When MgZr2N in R3m is calculated with r2SCAN meta-GGA, the volume is 18 Å³ per atom.

When Pd4InGaAl4 in C2/m is calculated with r2SCAN meta-GGA (remark: without LO-TO splitting), the top optical phonon is 334 cm⁻¹.

When BaCaSn3O8 in Cm is calculated with r2SCAN meta-GGA, the mean distance from the Ba site to its 6 nearest neighbours is 2.627 Å.

When Na2HgSiSe4 in I-42m is calculated with TASK, the mean electron mass is 0.74 electron masses.

When Ca4Mg2Te5S in C2/m is calculated with DFT (PBEsol), the volume is 28 Å³ per atom.

When Mg3AsCl3 in Pm-3m is calculated with r2SCAN meta-GGA, the density is 2.880 g/cm³, the mean distance to the nearest neighbour is 2.636 Å, the lattice constant a is 5.273 Å and the mean distance from the Mg site to its 6 nearest neighbours is 2.636 Å.

When Zn3AsCl2I in Pm is calculated with GLLB-SC, the calculated smallest direct gap is 2.279 eV.

When Ag2Zn in I4/mmm ((100) in-plane biaxial strain of +2.4%, no out-of-plane cell relaxation) is calculated with M11-L, the density of states within about 0.2 eV of the Fermi level is 0.300 states/eV per atom and the mean Fermi velocity is 11.14 10⁵ m/s.

We ran r2SCAN meta-GGA on Pb4MgS5 in R-3m (under an applied pressure of 1 GPa) and found that its calculated band gap is 0.5 eV.

When CaF2 in P42/mnm is calculated with HSE06 hybrid DFT, the calculated smallest direct gap is 9.029 eV. In the lab, CaF2 (Fm-3m) shows a smallest direct gap of 12.1 eV (far-UV reflectance).

When MnP-type WP in Pnma (-1% uniaxial strain along [100]) is calculated with r2SCAN meta-GGA, the density of states within about 0.2 eV of the Fermi level is 0.367 states/eV per atom, the energy relative to the unstrained cell is 1.172 meV/atom and the uniaxial stress, positive in tension is -2.597 GPa.

We ran HSE06 hybrid DFT on MoO3 in R-3c and found that its calculated band gap is 1.4 eV. In experiments on MoO3 (α, orthorhombic), the band gap is 3.0 eV (bulk, approximate value).

When O in P42/mnm is calculated with PBEsol+D3(BJ) (remark: doubtful: it relaxed to a cell whose proportions differ from the given one's by over 8%), the calculated band gap is 1.3 eV.

We ran WC on RbAu2PSe4 in I222 and found that its calculated smallest direct gap is 0.705 eV.

When CuAg3Si2Se6 in P1 (under an applied pressure of 1.5 GPa) is calculated with r2SCAN meta-GGA, the lowest optical phonon at the zone centre (negative if imaginary) is 23.61 cm⁻¹.

We ran HSE06 hybrid DFT on ThCr2Si2-type SrCo2Si2 in I4/mmm ((001) plane strained biaxially by -0.5%) (remark: without LO-TO splitting) and found that its top optical phonon is 413 cm⁻¹.

We ran PET-MAD-S 1.6+D3(BJ) (machine-learned potential) on BiRhBr6 in C2 and found that its shear modulus (Hill average) is 7.70 GPa, its Young's modulus (Hill average) is 19.70 GPa and its Poisson's ratio (Hill average) is 0.280.

When Mn3Co4Ge in I4/mmm is calculated with PET-OMat-S (machine-learned potential) (remark: without LO-TO splitting), the top optical phonon is 293 cm⁻¹.

When Cs2AgPbF6 in Fm-3m is calculated with DFT (PBEsol) (remark: without LO-TO splitting), the top optical phonon is 325 cm⁻¹.

When ZrPtPdAu in Pmmm is calculated with HSE06 hybrid DFT (remark: doubtful: it relaxed to a cell whose proportions differ from the given one's by over 8%), the energy of formation is -0.7 eV per atom.

When YTeBr in Pmmn ((001) in-plane biaxial strain of +2%, no out-of-plane cell relaxation) is calculated with GW (G0W0@HSE06), the calculated band gap is 2.8 eV.

When Y2In2GaN5 in R-3m (on the lattice of Sc2In2GaN5) is calculated with DFT (PBEsol), the lowest optical phonon at the zone centre (negative if imaginary) is 86.31 cm⁻¹, the mean electronic relative permittivity is 8.733, the long-wavelength refractive index (mean over directions) is 2.955 and the birefringence (extraordinary less ordinary index) is -0.082.

When Ag2CdGeS4 in I-42m (-1% uniaxial deformation along [100]) is calculated with HSE06 hybrid DFT, the volume is 23 Å³ per atom.

We ran revTPSS on Sr2BN2I in R-3m and found that its mean electron mass is 0.38 electron masses.